DFT results

TiBr3, free-standing 2D crystal
functional: HSEsol
largest on-site spin moment: 0.849 μ_B

beta-Mn2V2O7 in C2/m
functional: PBE
remark: not the ground state
largest on-site spin moment: 3.826 μ_B
experiment: Mn2V2O7 (alpha, triclinic, P-1): ordered moment = 5.19 μB (single crystal, for Mn, 4 K, single-crystal neutron diffraction refinement)

NiPS3 in C2/m
functional: vdW-DF
largest on-site spin moment: 1.130 μ_B
experiment: ordered moment = 1.05 μB (monoclinic layered honeycomb, for Ni, quoted from earlier experiment)

Fe2CoO3 in I4/mmm, (001) surface, 6.3 Å thick
functional: PBEsol
largest on-site spin moment: 3.631 μ_B

LiSiNO in Pca21, Cd(Li), substitution level 1/8
functional: PBE
largest on-site spin moment: 0.089 μ_B

ordered Sn0.5Ge0.5S2 in I41/a, Sb(Ge), substitution level 1/10
functional: revPBE+D3(BJ)
largest on-site spin moment: 0.173 μ_B

ZrVF6 in I4/mmm
functional: PBE
largest on-site spin moment: 2.863 μ_B

Sr2HfTiO6 in I4/m, neutral Sr vacancy, 40-atom cell
functional: r2SCAN
largest on-site spin moment: 0.104 μ_B

ilmenite-type MnGeO3 in R-3
functional: PBEsol
largest on-site spin moment: 4.377 μ_B
experiment: ordered moment = 4.6 μB (for Mn, 4.2 K, time-of-flight neutron powder diffraction)

NaCrSe2, (11-20) film, about 8 Å thick (on the ordered crystal's own axes), with Cu for the outermost Na
functional: PBE
largest on-site spin moment: 2.894 μ_B

rhombohedral CrCl3 in R-3, sheet, 2 layers
functional: rev-vdW-DF2
largest on-site spin moment: 2.843 μ_B

Ba2CoMnO5 in P4/mmm
functional: WC
largest on-site spin moment: 3.152 μ_B

AlVSe2S2 in Pm, free-standing 2D crystal, number of layers: 2
functional: PBE+D3(BJ)
largest on-site spin moment: 0.449 μ_B

MgMnMo2N4 in P-3m1, (11-20) surface, 5.7 Å film
functional: HSE03
largest on-site spin moment: 3.292 μ_B

ordered Ga0.5Al0.5P in P1, neutral V(Ga) (site 2 of 2), 32-atom simulation cell
functional: PBEsol
largest on-site spin moment: 0.180 μ_B

MoPtS3Se in Pm, sheet, 1 layer
functional: optB88-vdW
largest on-site spin moment: 0.000 μ_B

GeCr2SiTe6 in R3, free-standing 2D crystal, number of layers: 2
functional: PBE+D3(BJ)
largest on-site spin moment: 2.974 μ_B

Li2MnN2 in P-3m1
functional: r2SCAN+rVV10
largest on-site spin moment: 2.960 μ_B

O3-KCrS2
functional: PBEsol
largest on-site spin moment: 2.741 μ_B
experiment: ordered moment = 3.04 μB (powder, for Cr, neutron diffraction)

thortveitite-type Mn2P2O7 in C2/m
functional: PBEsol+U
remark: not the ground state
largest on-site spin moment: 4.663 μ_B

Mg2SnZn3S3Se3 in P31m, Sb(Se), substitution level 1/9
functional: r2SCAN
largest on-site spin moment: 0.162 μ_B

BiFeO3 in R3c, (11-20) surface, 8.2 Å thick
functional: PBEsol
remark: not the ground state; doubtful: differences from other cells or methods may come from unequal k-meshes, smearings or other settings
largest on-site spin moment: 2.704 μ_B

CdMnTe2 in P3m1, (11-20) surface, 9.0 Å film
functional: PBEsol
remark: not the ground state
largest on-site spin moment: 4.286 μ_B

YSc4Al2N7 in Cm, neutral Sc vacancy (site 4 of 4), 42-atom cell
functional: PBEsol
largest on-site spin moment: 0.099 μ_B

MoCoSi in F-43m
functional: WC
largest on-site spin moment: 0.328 μ_B

Ba2TiSnO6 in Fm-3m, neutral V(Ba), 30-atom simulation cell
functional: r2SCAN+D3(BJ)
largest on-site spin moment: 0.153 μ_B

BiFeO2S in P4mm
functional: LDA
largest on-site spin moment: 3.750 μ_B

lacunar spinel Mo4GaS8 in F-43m
functional: PBEsol
largest on-site spin moment: 0.118 μ_B

HfSnO4 in P-3m1, N(O) (next to 3 Sn), substitution level 1/16
functional: PBE+D3(BJ)
remark: doubtful
largest on-site spin moment: 0.522 μ_B

Co3O4 in Fd-3m
functional: PBE
largest on-site spin moment: 2.287 μ_B
experiment: ordered moment = 3.25 μB (for Co, 4.2 K, Co2+ site)

MnS in R-3m
functional: r2SCAN
largest on-site spin moment: 4.343 μ_B
experiment: MnS (α, Fm-3m): ordered moment = 5 μB (for Mn, low temperature, neutron diffraction)

CoSb3 skutterudite, neutral V(Sb), 32-atom simulation cell
functional: SCAN
largest on-site spin moment: 0.832 μ_B